rev-vdW-DF2 gives MoTa4SSe9 (space group R3m) (biaxially strained by +2.4% in the (0001) plane) a theoretical electronic band gap of 0.00 eV.
EAM (force field) gives the Fe-Co-Ni compound FeCo2Ni9 (space group P4/mmm) (at 4 GPa) an average volume per atom of 10.8 Å3/atom.
WC gives rubidium cobalt gallium fluoride (RbCoGaF6) (space group P-31c) a total magnetic moment per atom of 0.33 μ_B/atom.
PBEsol gives RbCoO6I (space group P312) (remark: without LO-TO splitting) a highest Γ-point phonon frequency of 679 1/cm.
SCAN0 predicts that thallium lithium bismuth chloride (TlLi2BiCl6) (space group R-3) (at 0.5 GPa) has a theoretical electronic band gap of 5.08 eV.
SCAN+rVV10 predicts that wurtzite cadmium selenide (space group P63mc) has a total energy with respect to the NiAs structure type of -116.9 meV atom⁻¹.
PBEsol predicts that hafnium silicon selenide (HfSiSe) (space group P4/nmm) (remark: without LO-TO splitting) has a highest Γ-point phonon frequency of 334 1/cm.
vdW-DF2 gives silver tin antimonide (AgSnSb) (space group P3m1) a formation energy of 0.11 eV per atom.
r2SCAN gives Heusler SnNi2Lu an incompressibility of 132 GPa.
HSE06 predicts that the Ta-W-Co compound Ta2W3Co4 (space group P-3m1) has a density of states within about 0.2 eV of the Fermi energy of 0.364 states/eV per atom, a spin polarization P close to the Fermi level of 17.75 % and a highest spin magnetic moment among all atomic sites of 1.995 Bohr magnetons.
PBEsol predicts that hafnium titanium chromium nitride (Hf2TiCrN4) (space group Pmm2) (biaxially strained by -1.6% in the (100) plane) has a lattice parameter along the a axis of 3.117 Å, a b of 4.324 Å, a c lattice constant of 5.980 Å, a density of 10.57 g cm⁻³, a nearest-neighbor distance averaged over all atoms of 2.117 Å and a minimum distance from N to its nearest neighbors of 2.063 Å.
r2SCAN predicts that CsHgAlCl6 (space group P312) has an average electron effective mass of 0.99 m₀.
PET-MAD-S 1.6 (machine-learned potential) predicts that Cd2SnSiAs4 (space group I-42m) has an incompressibility of 58 GPa.
PET-OMat-S (machine-learned potential) gives manganese tetraboride (MnB4) (space group Pnnm) (biaxially strained by +3% in the (100) plane) an average volume per atom of 7.5 Å3/atom. Experimentally, unstrained MnB4 (C2/m) has a volume of 7.33 Å³/atom (diffraction).
r2SCAN gives Cd3S2Te (space group P-3m1) an average volume per atom of 22.8 Å3/atom.
HSE06 gives Ca10N4SeS3 (space group P1) a Θ_D (elastic) of 418.0 K.